In the lab, unstrained AgCrS2 (rhombohedral, R3m) shows a = 3.498, c = 20.537 Å (300 K, hexagonal setting, neutron powder diffraction). Within PBEsol, AgCrS$_{2}$ in R3m (under uniaxial strain of +1.5% in the [1$\bar{1}$00] direction) is found to have a c lattice constant of 19.90 angstrom, a theoretical density of 5.302 g/cm^3, an average nearest-neighbor distance of 2.376 angstrom, a min. S–1NN distance of 2.356 angstrom, a longest S–neighbour distance in the first coordination sphere of 2.649 angstrom and a mean transverse strain ε$_{trans}$ of -0.405 %.

Within PBE, In3Ga2P5 in I-4m2 (-1.2% uniaxial strain along [100]) is found to have a c lattice constant of 29.17 angstrom, a theoretical density of 4.426 g/cm^3, an average nearest-neighbor distance of 2.482 angstrom, a min. P–1NN distance of 2.411 angstrom, a longest P–neighbour distance in the first coordination sphere of 2.559 angstrom and a mean transverse strain ε$_{trans}$ of 0.291 %.

As measured, unstrained Zr2Co2In (P4/mbm) has a = 7.205, c = 3.316 Å (powder, X-ray diffraction). Within PBEsol, Zr$_{2}$Co$_{2}$In in P4/mbm (under uniaxial strain of -1.5% in the [100] direction) is found to have a c lattice constant of 3.281 angstrom, a theoretical density of 8.434 g/cm^3, an average nearest-neighbor distance of 2.616 angstrom, a min. Zr–1NN distance of 2.621 angstrom, a longest Zr–neighbour distance in the first coordination sphere of 2.692 angstrom and a mean transverse strain ε$_{trans}$ of 0.553 %.

Ti$_{2}$HgN$_{2}$ in P4mm was studied in PBE (remark: doubtful), where its c lattice constant equals 5.653 angstrom.

ordered FeSe$_{0.5}$Te$_{0.5}$ in P$\bar{6}$m2 was studied in PBEsol (remark: doubtful), where its c lattice constant equals 4.936 angstrom.

NaBiS$_{2}$ in I4$_{1}$/amd (under uniaxial strain of +2.4% in the [100] direction) was studied in LDA, where its c lattice constant equals 11.40 angstrom, its theoretical density equals 5.437 g/cm^3, its average nearest-neighbor distance equals 2.773 angstrom, its min. S–1NN distance equals 2.766 angstrom, its longest S–neighbour distance in the first coordination sphere equals 2.930 angstrom and its mean transverse strain ε$_{trans}$ equals -0.338 %.

ordered Ga$_{0.4}$Al$_{0.6}$As$_{0.8}$Sb$_{0.2}$ in R3m (ε$_{biax}$ = +2.4% in the (10$\bar{1}$0) plane) was studied in PBE, where its c lattice constant equals 51.84 angstrom, its theoretical density equals 4.134 g/cm^3, its average nearest-neighbor distance equals 2.530 angstrom, its min. Ga–1NN distance equals 2.520 angstrom, its longest Ga–neighbour distance in the first coordination sphere equals 2.552 angstrom and its (10$\bar{1}$0) out-of-plane strain equals -1.371 %.

In experiments on unstrained SrRuO3 (orthorhombic, Pnma), the density is 6.484 g/cm³. SrRuO3 in I4/mcm (+0.75% uniaxial strain along [100]) was studied in PBEsol, where its c lattice constant equals 7.897 angstrom, its theoretical density equals 6.593 g/cm^3, its average nearest-neighbor distance equals 2.086 angstrom, its min. O–1NN distance equals 1.974 angstrom, its longest O–neighbour distance in the first coordination sphere equals 1.977 angstrom and its mean transverse strain ε$_{trans}$ equals -0.239 %.

ordered Ba$_{0.5}$Sr$_{0.5}$TiO$_{3}$ in I4mm (under uniaxial strain of +3% in the [100] direction) was studied in PBEsol, where its c lattice constant equals 7.839 angstrom, its theoretical density equals 5.576 g/cm^3, its average nearest-neighbor distance equals 2.103 angstrom, its min. O–1NN distance equals 1.887 angstrom, its longest O–neighbour distance in the first coordination sphere equals 2.032 angstrom and its mean transverse strain ε$_{trans}$ equals -0.819 %.

ordered W$_{0.5}$Mo$_{0.5}$N in P3m1 (ε$_{biax}$ = -2% in the (10$\bar{1}$0) plane) was studied in PBE, where its c lattice constant equals 6.232 angstrom, its theoretical density equals 10.85 g/cm^3, its average nearest-neighbor distance equals 1.972 angstrom, its min. Mo–1NN distance equals 1.977 angstrom, its longest Mo–neighbour distance in the first coordination sphere equals 2.052 angstrom and its (10$\bar{1}$0) out-of-plane strain equals 3.148 %.

As measured, unstrained Ba2IrO4 (K2NiF4-type layered perovskite, tetragonal, I4/mmm) has a = 4.03, c = 13.333 Å. Ba2IrO4 in I4/mmm (+1.5% uniaxial strain along [100]) was studied in LDA, where its c lattice constant equals 13.03 angstrom, its theoretical density equals 8.617 g/cm^3, its average nearest-neighbor distance equals 2.166 angstrom, its min. Ir–1NN distance equals 1.960 angstrom, its longest Ir–neighbour distance in the first coordination sphere equals 2.029 angstrom and its mean transverse strain ε$_{trans}$ equals -0.447 %.

In the lab, unstrained BaTiO3 (P4mm) shows a density of 6.017 g/cm³ (theoretical (fully dense) density). In the lab, unstrained BaTiO3 (tetragonal perovskite, P4mm) shows a = 3.99, c = 4.04 Å. Within r2SCAN, tetragonal perovskite BaTiO$_{3}$ (ε$_{biax}$ = +1% in the (100) plane) is found to have a c lattice constant of 4.155 angstrom, a theoretical density of 5.889 g/cm^3, an average nearest-neighbor distance of 2.083 angstrom, a min. O–1NN distance of 1.812 angstrom, a longest O–neighbour distance in the first coordination sphere of 2.013 angstrom and a (100) out-of-plane strain of -0.697 %.

Within PBE, Ba2HfZrO6 in P4/mmm (+1.5% uniaxial strain along [100]) is found to have a c lattice constant of 4.207 angstrom, a theoretical density of 7.028 g/cm^3, an average nearest-neighbor distance of 2.279 angstrom, a min. O–1NN distance of 2.103 angstrom, a longest O–neighbour distance in the first coordination sphere of 2.132 angstrom and a mean transverse strain ε$_{trans}$ of -0.358 %.

Si$_{7}$Ge$_{3}$Sn$_{4}$ in R3m (ε$_{biax}$ = +2% in the (10$\bar{1}$0) plane) was studied in PBEsol, where its c lattice constant equals 72.35 angstrom, its theoretical density equals 4.232 g/cm^3, its average nearest-neighbor distance equals 2.490 angstrom, its min. Ge–1NN distance equals 2.424 angstrom, its longest Ge–neighbour distance in the first coordination sphere equals 2.583 angstrom and its (10$\bar{1}$0) out-of-plane strain equals -1.375 %.

Experimentally, unstrained Cu3TeS3Cl (R3m) has a = 7.35, c = 10.387 Å (diffraction). Cu$_{3}$TeS$_{3}$Cl in R3m (ε$_{biax}$ = -0.8% in the (10$\bar{1}$0) plane) was studied in PBE, where its c lattice constant equals 10.25 angstrom, its theoretical density equals 4.569 g/cm^3, its average nearest-neighbor distance equals 2.325 angstrom, its min. Cl–1NN distance equals 2.462 angstrom, its longest Cl–neighbour distance in the first coordination sphere equals 2.467 angstrom and its (10$\bar{1}$0) out-of-plane strain equals 0.700 %.

SrGaGeH in P3m1 (ε$_{biax}$ = +2% in the (10$\bar{1}$0) plane) was studied in PBE, where its c lattice constant equals 5.129 angstrom, its theoretical density equals 4.703 g/cm^3 and its (10$\bar{1}$0) out-of-plane strain equals -0.909 %.

When unstrained Rb3TaO8 (I-42m) is measured, c = 8.063 Å (powder X-ray diffraction). Within LDA, Rb$_{3}$TaO$_{8}$ in I$\bar{4}$2m (under uniaxial strain of +1.2% in the [100] direction) is found to have a c lattice constant of 7.626 angstrom, a theoretical density of 5.097 g/cm^3, an average nearest-neighbor distance of 1.834 angstrom, a min. Rb–1NN distance of 2.708 angstrom, a longest Rb–neighbour distance in the first coordination sphere of 3.247 angstrom and a mean transverse strain ε$_{trans}$ of -0.321 %.

Within PBEsol, ordered Ba$_{0.5}$Ca$_{0.5}$F$_{2}$ in R$\bar{3}$m (ε$_{biax}$ = -0.75% in the (11$\bar{2}$0) plane) is found to have a c lattice constant of 19.81 angstrom, a theoretical density of 4.306 g/cm^3, an average nearest-neighbor distance of 2.391 angstrom, a min. Ba–1NN distance of 2.591 angstrom, a longest Ba–neighbour distance in the first coordination sphere of 2.649 angstrom and a (11$\bar{2}$0) out-of-plane strain of 0.964 %.

Within PBEsol, ordered InP$_{0.5}$Sb$_{0.5}$ in P3m1 (ε$_{biax}$ = -3.6% in the (10$\bar{1}$0) plane) is found to have a c lattice constant of 6.940 angstrom, a theoretical density of 5.599 g/cm^3, an average nearest-neighbor distance of 2.576 angstrom, a min. In–1NN distance of 2.507 angstrom, a longest In–neighbour distance in the first coordination sphere of 2.757 angstrom and a (10$\bar{1}$0) out-of-plane strain of 3.182 %.

Within PBEsol, RbLuF$_{4}$ in R$\bar{3}$m is found to have a c lattice constant of 21.74 angstrom and a theoretical density of 5.874 g/cm^3.

Within rev-vdW-DF2, BSb in P$\bar{6}$m2 (remark: doubtful) is found to have a c lattice constant of 7.666 angstrom.

Within PBEsol, ordered Cd$_{0.25}$Hg$_{0.25}$Zn$_{0.5}$S in P3m1 (ε$_{biax}$ = -1% in the (10$\bar{1}$0) plane) is found to have a c lattice constant of 12.96 angstrom, a theoretical density of 5.453 g/cm^3, an average nearest-neighbor distance of 2.365 angstrom, a min. Cd–1NN distance of 2.475 angstrom, a longest Cd–neighbour distance in the first coordination sphere of 2.495 angstrom and a (10$\bar{1}$0) out-of-plane strain of 1.063 %.

CsLaNF in R3m (+3% uniaxial strain along [11-20]) was studied in PBE, where its c lattice constant equals 21.40 angstrom, its theoretical density equals 5.415 g/cm^3, its average nearest-neighbor distance equals 2.653 angstrom, its min. La–1NN distance equals 2.395 angstrom, its longest La–neighbour distance in the first coordination sphere equals 2.427 angstrom and its mean transverse strain ε$_{trans}$ equals -0.829 %.

Ti2NbC2N in I4mm (-3% uniaxial strain along [100]) was studied in PBEsol, where its c lattice constant equals 13.02 angstrom, its theoretical density equals 6.295 g/cm^3, its average nearest-neighbor distance equals 2.115 angstrom, its min. N–1NN distance equals 2.111 angstrom, its longest N–neighbour distance in the first coordination sphere equals 2.228 angstrom and its mean transverse strain ε$_{trans}$ equals 0.721 %.